Mo4SeS7 in Cm, neutral S vacancy (site 4 of 7), 24-atom cell; HSE06@PBE; computed largest eigenvalue gap in the neighborhood of the Fermi level: 0.649 eV; computed occupied-unoccupied gap: 0.649 eV
PdTeSe in P3m1, (11-20) surface, 7.9 Å film; PBE; average nearest-neighbour interatomic distance: 2.587 angstrom; film thickness t from the outermost nuclear positions: 6.393 angstrom; shortest interatomic distance d_min: 2.551 angstrom
Y3Sc2InN6 in Pmm2, neutral In-on-Y antisite (site 3 of 3), 24-atom cell, from the pure elements; LDA (remark: doubtful: it includes the strain energy of another functional's geometry); formation energy E_f: 4.25 eV
orthorhombic Ge2SSe in Pmc2_1, no. 26, 2D sheet, 2-layer slab; r²SCAN; ionization potential: 4.92 eV; vs experimental value: Ge2SSe (alloy, Pnma): ionisation energy = 5.6 eV (XPS)
tetragonal CaCo2P2 in I4/mmm, no. 139, (100) surface, 5.7-Å-thick slab; LDA; work function φ: 4.17 eV
monoclinic Bi3SbSe2Te4 in Cm, no. 8, Sn-on-Bi substitution (site 3 of 3), sublattice concentration 1/9; LDA (remark: doubtful); total spin magnetic moment of the cell: 0.000 Bohr magnetons; largest single-site spin moment (m_max): 0.000 Bohr magnetons
cubic AuSn2 in Fm-3m, no. 225, (111) surface, 3.9-Å-thick slab; LDA; computed bandgap: 0.00 eV; vs experimental value: bulk AuSn2 (Pbca): band gap = 0 eV (a metal, no gap)
trigonal In3GaSe2S2 in P3m1, no. 156, Ge-on-In substitution (next to 1 Ga and 3 S), 16.7% Ge substitution; LDA (remark: doubtful); total spin magnetic moment of the cell: 0.268 Bohr magnetons; largest single-site spin moment (m_max): 0.067 Bohr magnetons
orthorhombic WMoN in Imma, no. 74, (110) surface, 7.5-Å-thick slab; PBE; work function φ: 4.31 eV
hexagonal MnCo in P-6m2, no. 187; LDA; N(E) within ~0.2 eV of EF: 1.282 states/eV per atom; average Fermi velocity: 3.224 10⁵ m/s
orthorhombic MgZnO2 in Cmmm, no. 65; WC (remark: doubtful: it includes the strain energy of another functional's geometry); mixing enthalpy with respect to P42/mnm ZnO and P42/mnm MgO: -5.347 meV atom⁻¹
tellurium, slab model of the (100) surface, ~11 Å thick, outermost Te replaced by Se; WC; computed bandgap: 0.00 eV